Crystal; Space group; Case; Theory; Remark; Calculated band gap [eV]; lab value
Z phase (TaCrN); -; (001) biaxial strain, ε = +1.5%; r²SCAN; -; 0.00; -
CdZn5SSe5; #8; -; LDA; -; 1.10; -
YScIn2N4; #119; -; PBEsol; -; 1.16; -
Sc2PbTiO6; #146; -; DD-r²SCANH+SOC; -; 4.08; -
Bi2Ti4O11; #12; -1% uniaxial strain parallel to [010]; HSE12; -; 4.04; unstrained Bi2Ti4O11 (monoclinic, C2/c): optical gap = 3.24 eV (powder, UV-Vis diffuse reflectance)
HfTa2NbC4; #123; -; HSEsol; -; 0.00; -
wurtzite BeO; -; +1.2% uniaxial strain parallel to [1-100]; HSE06; -; 9.43; unstrained BeO (P63mc): band gap = 10.4 eV
InAl5P3Bi3; #156; -; HSE06; -; 0.00; -
InSbSe3; Cmc21; -; MS1; -; 0.39; InSbSe3 (α, orthorhombic): band gap = 1.1 eV
W3PN2; #155; -; PBEsol; -; 0.00; -
In2BNAs2; #8; -; r²SCAN+SOC; -; 0.00; -
CaO3; #41; +1.5% equibiaxial strain in (001), other strain components zero; LDA; -; 2.08; -
Ag2PbS3; Cmc21; -; HSE06; doubtful: the gap is so narrow that the bands may be crossed or inverted; 0.11; -
SrNiAlGe2; I4mm; -; BEEF-vdW; -; 0.00; -
Hf3TiSe8; #1; -; MS0; -; 0.60; -
Gd3ScO; #221; -; HSE06; not the ground state; 0.00; -
Cd3Sn; P4/mmm; on the lattice of In3Sn; MS-B86bl; -; 0.00; -
TiO2; #227; -; DD-r²SCANH; -; 6.84; TiO2 (anatase, I41/amd): band gap = 3.2 eV
MgCd5Te6; #21; -; HSE06; -; 1.78; -
Sr4SbCl5; #71; with the lattice vectors of Ba4SbCl5; r²SCANh; -; 2.39; -
In2S3; #167; [0001]–[1-100] shear strain: +1.5%; evGW0@r²SCAN; -; 1.49; unstrained In2S3 (β, I41/amd): band gap = 2.0 eV (direct)
Mg3Zn2CdCl6; #12; -; HSE06; doubtful: the cells may differ in a second way, such as a distortion that only some of them made, so their differences needn't come from the stated change; 0.76; -
CsVBr6; #12; -; N12; -; 0.40; -
Mo2Cu; #139; -; HSE06; -; 0.00; -